Computed values

Crystal	Symmetry	System	Method	Remark	Result	measured
L10 MnPd	-	-	PBE	-	largest site-resolved magnetic moment 3.78 μ_B; magnetization 0.00 T; Fermi-level spin polarization magnitude 0.0 %; energy by which FM order is favored over the best competing order -267 meV per magnetic atom	MnPd (CuAuI type, P4/mmm): ordered moment 4.4 μB (for Mn, 298 K, neutron diffraction)
Sr2NiIrO6	C2/m	-	r2SCAN+U	-	net spin moment 0.00 μB per atom	-
CsPdPb	#129	-	r2SCAN	-	enthalpy of formation -0.31 eV per atom	-
LiGeI₃	#160	-	r2SCAN+D4	-	computed minimum vertical gap between the valence and conduction bands 2.08 eV	-
CaIn2Se4	Fd-3m	-	r2SCAN+rVV10	-	enthalpy of formation -1.05 eV per atom	-
Pd₄Sn₇Bi	#15	-	r2SCAN	-	crystal density 9.06 g/cm^3; E_hull (compound itself excluded from the hull) 47 meV per atom; cohesive energy Ec 3.75 eV per atom; DOS at the Fermi level 0.33 per eV per atom	-
VFeCoBe	#129	-	r2SCAN	-	largest site-resolved magnetic moment 0.24 μ_B; magnetization 0.01 T; Fermi-level spin polarization magnitude 51 %	-
V₆O₇	#225	-	r2SCAN	-	crystal density 5.64 g/cm^3; cohesive energy Ec 6.05 eV per atom; DOS at the Fermi level 0.293 per eV per atom	-
Na₂Li₃B₅O₁₀	#14	gap: HSE06, wavelength: 589, thickness: 500	r2SCAN	-	computed EP at the smallest direct gap 0.00 eV	-
Rb₃LiPb₄	#63	-	PBE	-	enthalpy of formation -0.24 eV per atom	-
Rb₂SeBr₂F₄	#139	-	r2SCAN+rVV10	-	net spin moment 0.00 μB per atom	-
LaOI	#129	-	HSE06	-	computed band gap 4.70 eV	optical gap 4.82 eV (powder, diffuse reflectance edge)
ScCrH₄	#123	-	r2SCAN	-	largest site-resolved magnetic moment 2.51 μ_B; magnetization 0.74 T; Fermi-level spin polarization magnitude 27 %; energy by which FM order is favored over the best competing order 93 meV per magnetic atom	-
NaH₆AsO₆	#146	-	r2SCAN+rVV10	-	mean atomic volume 8.0 Å³ per atom	-
bcc Nd	Im-3m	no spin	PBE	-	crystal density 6.73 g/cm^3; DOS at the Fermi level 3.04 per eV per atom	Nd (β, cubic, Im-3m): density 6.8 g/cm³ (high-temperature phase)
DyCuS₂	#62	-	r2SCANh	4f moments left out	net spin moment 0.00 μB per atom	-